compound, space group, case, theory, remark, result, measured
InAgHf2O6, I-42m, -, rSCAN, doubtful: it includes the strain energy of another functional's geometry, formation energy from the elements -2.67 eV atom⁻¹, -
SbTaC2, -, isolated sheet, LDA+U, -, calculated E_gap 1.15 eV, -
sylvite (KCl), -, under an applied pressure of 3 GPa, DFT (PBE), -, atomic volume 28.4 Å3/atom, KCl (Fm-3m) at ambient pressure: volume = 30.94 Å³/atom (diffraction)
δ-WN, "P-6m2, no. 187", uniaxial [11-20] strain of -0.75%, MACE-MPA-0 (machine-learned potential), -, atomic volume 9.8 Å3/atom, unstrained WN (P-6m2): volume = 10.23 Å³/atom (diffraction)
lithium platinum fluoride (LiPtF6), "R-3, no. 148", -0.75% biaxial strain parallel to (0001), DFT (PBEsol), -, electronic density of states near the Fermi level (within about 0.2 eV) 0.960 states/eV per atom; strain energy Es 0.530 meV per atom; mean in-plane stress σ∥ (positive = tensile) -0.240 GPa, -
iron nickel oxide (Fe3NiO4), "Pmmm, no. 47", -1% biaxial strain parallel to (001), PET-OMat-S (machine-learned potential), -, atomic volume 10.3 Å3/atom, -
Ti6GaBSb, P-6, -, SevenNet-0 (machine-learned potential), -, lowest optical phonon frequency at Γ (imaginary shown as negative) 102.6 cm^-1, -
tungsten niobium oxide (WNbO4), "Cmmm, no. 65", -, DFT (PBEsol), -, electronic density of states near the Fermi level (within about 0.2 eV) 0.475 states/eV per atom; isotropic shear modulus μ (Hill approximation) 125.2 GPa; Hill Young's modulus EH 326.8 GPa; Poisson's ratio (Voigt–Reuss–Hill average) 0.305; aggregate compressional wave velocity VP 7.311 km s⁻¹; vt (polycrystal) 3.874 km s⁻¹, -
tungsten molybdenum rhenium sulfide (WMo2ReS8), "Imm2, no. 44", +1.6% biaxial strain parallel to (010), PBE+D3(BJ), -, calculated E_gap 0.00 eV, -
lutetium magnesium aluminum carbide (LuMgAlC2), "P-4m2, no. 115", -, PET-OMAD-S (machine-learned potential), -, stiffness matrix element C44 70.49 GPa; Poisson's ratio (Voigt–Reuss–Hill average) 0.199; aggregate compressional wave velocity VP 6.414 km s⁻¹; vt (polycrystal) 3.932 km s⁻¹; Debye temperature from elastic constants 526.7 K, -
magnesium lanthanum oxide (MgLa2O4), "I4/mmm, no. 139", +0.8% biaxial strain parallel to (001), LDA (VWN), -, conduction-band effective mass 0.57 m_0, -
lanthanum yttrium aluminum oxide (LaYAl2O6), "Imm2, no. 44", +1% biaxial strain parallel to (001), DFT (PBE), -, largest O–ligand distance in the first coordination shell 1.969 Å; out-of-plane strain normal to (001) -0.539 %, -
intermetallic Ru3Cu3Al2, "R-3m, no. 166", -, DFT (PBEsol), -, calculated E_gap 0.00 eV, -
scandium yttrium nitride (ScYN2), "P4/mmm, no. 123", -, PET-MAD-S 1.6 (machine-learned potential), -, atomic volume 13.1 Å3/atom, -
PbMgSSe, "P3m1, no. 156", -, MACE-MPA-0 (machine-learned potential), without LO-TO splitting, top zone-centre optical mode 301 cm^-1, -
ordered Na0.5Li0.5Si, "C2/c, no. 15", -, DFT (PBE), -, calculated E_gap 0.56 eV, -
hcp Co, "P6_3/mmc, no. 194", +2% biaxial strain parallel to (0001), MACE-MPA-0 (machine-learned potential), -, atomic volume 11.2 Å3/atom, unstrained Co (P63/mmc): volume = 11.08 Å³/atom (diffraction)
copper lead aluminum arsenide (CuPbAlAs2), "Pmmm, no. 47", -, PBE+D3(BJ), -, electronic density of states near the Fermi level (within about 0.2 eV) 0.372 states/eV per atom, -
titanium tin oxide (Ti2Sn3O10), "Cmmm, no. 65", -, DFT (PBE), -, a-axis lattice constant 6.723 Å; unit cell dimension b 6.733 Å; lattice parameter c 15.66 Å; ρ 5.735 g/cm3; mean NN distance 2.003 Å; shortest Sn nearest-neighbour distance 2.059 Å, -
ordered Hf0.5Zr0.5O2, "P-4m2, no. 115", -0.5% biaxial strain parallel to (001), MACE-MPA-0 (machine-learned potential), -, atomic volume 11.4 Å3/atom, -
ZnHg2SeTe2, "Imm2, no. 44", -, DFT (PBEsol), -, atomic volume 30.2 Å3/atom, -
ordered In0.5Al0.5N, "P3m1, no. 156", -, HSE06 hybrid DFT, -, calculated E_gap 1.24 eV, "In0.5Al0.5N (alloy, wurtzite, P63mc): optical gap = 2.56 eV (film, sputtered on sapphire, degenerate n-type 10^20-10^21 cm-3, Burstein-Moss shifted)"
lead zirconium oxide (PbZrO3), "P4mm, no. 99", -, WC, -, formation energy from the elements -2.69 eV atom⁻¹, -
TiSiTaC3, "C222, no. 21", -, PW91, doubtful: it includes the strain energy of another functional's geometry, energy relative to the Imm2 ordering 40.52 meV per atom, -